## MoSe₂ (molybdenum diselenide), isolated sheet, uniaxial strain ε_yy = +2%, y in-plane and ⊥ shortest lattice vector
PBEsol results
E(ε) − E(0): 3.921 meV atom⁻¹
uniaxial stress as force per unit width (positive for tension): 2.138 N/m

## hexagonal MoSeS (molybdenum sulfide selenide) (P-6m2), biaxially strained by +1.5% in the (0001) plane, cell otherwise fixed
LDA results
harmonic mean of the directional hole effective masses: 0.756 m₀

## tetragonal ordered BaZr₀.₅Ti₀.₅O₃ (P4/mmm), -1% (110) biaxial strain
PET-OMAD-S (machine-learned potential) results
average volume per atom: 13.4 Å3/atom

## HgTe (F-43m)
PET-MAD-S 1.6 (machine-learned potential) results
average volume per atom: 35.6 Å3/atom
measured: volume = 33.50 Å³/atom (diffraction)

## tetragonal CO₂ (carbon dioxide) (P4₃2₁2)
PBE results
calculated density: 3.111 g/cc
mean nearest-neighbour (NN) spacing: 1.380 Å
length of lattice vector a: 4.075 Å
unit-cell edge length c: 5.659 Å
mean distance between the carbon site and the 4 closest atoms: 1.405 Å
measured: CO2 (dry ice, Pa-3): density = 1560 kg/m³

## 3C-silicon carbide (F-43m)
GLLB-SC results
calculated band-gap energy: 2.50 eV
measured: band gap = 2.2 eV (3C, bulk)

## AgLiTa2O6 (Cmmm), at 12 GPa
SCAN results
harmonic mean of the directional hole effective masses: 0.832 m₀

## Li4MgZnSiGeO8 (Pm)
r2SCAN+D3(BJ) results
calculated minimum direct energy gap: 4.670 eV

## trigonal AlGa₂As₃ (P3m1)
GW (G₀W₀@PBE) results
calculated band-gap energy: 1.76 eV

## tetragonal SrLaGaO₄ (strontium lanthanum gallate) (I4mm)
vdW-DF-cx results
harmonic mean of the directional hole effective masses: 2.314 m₀

## cubic FeZrSr₂O₆ (Fm-3m)
r²SCAN results
density of states within about 0.2 eV of the Fermi energy: 0.382 states/eV per atom
spin polarization P close to the Fermi level: -99.98 %
maximum local spin moment: 1.770 Bohr magnetons

## Ti2CN (P4/mmm)
PET-OMat-S (machine-learned potential) results
remark: without LO-TO splitting
top zone-centre optical mode: 609 cm^-1

## cubic In₂PdLi (Fm-3m)
PET-MAD-S 1.6 (machine-learned potential) results
average volume per atom: 17.6 Å3/atom

## α-GaPO4 (P3121), +3.6% biaxial strain in the (0001) plane
LDA results
E(ε) − E(0): 5.510 meV atom⁻¹
average of the two in-plane principal stresses (tension taken as positive): 2.270 GPa

## tetragonal Pt₅CoFe₂ (P4/mmm)
r2SCAN+rVV10 results
calculated band-gap energy: 0.00 eV

## rhombohedral NiCoSi₄ (R-3m), +1.5% [0001] uniaxial strain
PET-OMat-S (machine-learned potential) results
E(ε) − E(0): 1.418 meV atom⁻¹
uniaxial stress σ (positive in tension): 2.262 GPa